Comparing methods with experiment: volume

L12 MnZn3 (Pm-3m): calculated: r2SCAN meta-GGA 13.82 Å³/atom | measured: 14.38 Å³/atom (diffraction)
C6H6N4O3Pb (P21/c): calculated: r2SCAN+rVV10 10.14 Å³/atom | measured: 10.72 Å³/atom (298 K, diffraction)
C22H20N2O3 (P1): calculated: r2SCAN+rVV10 9.33 Å³/atom | measured: 9.76 Å³/atom (150 K, diffraction)
PrCr2Al20 (Fd-3m): calculated: r2SCAN meta-GGA 16.29 Å³/atom | measured: 16.61 Å³/atom (298 K, diffraction)
C5H9Br3O2 (P21/m): calculated: r2SCAN+rVV10 11.52 Å³/atom | measured: 12.35 Å³/atom (200 K, diffraction); 12.51 Å³/atom (240 K, diffraction); 12.21 Å³/atom (160 K, diffraction)
C10H20CuN2O4 (P1): calculated: r2SCAN+rVV10 7.73 Å³/atom | measured: 8.20 Å³/atom (295 K, diffraction)
C16H30Si2 (P-1): calculated: HSE06+D3(BJ) 9.231 Å³/atom; r2SCAN+rVV10 8.94 Å³/atom; PET-OMAD-S+D3(BJ) (machine-learned potential) 8.627 Å³/atom | measured: 9.78 Å³/atom (178 K, diffraction)
Mn2VGa (Fm-3m): calculated: r2SCAN meta-GGA 13.85 Å³/atom; DFT (PBE) 12.29 Å³/atom; SevenNet-0 (machine-learned potential) 12.35 Å³/atom | measured: 14.15 Å³/atom (diffraction)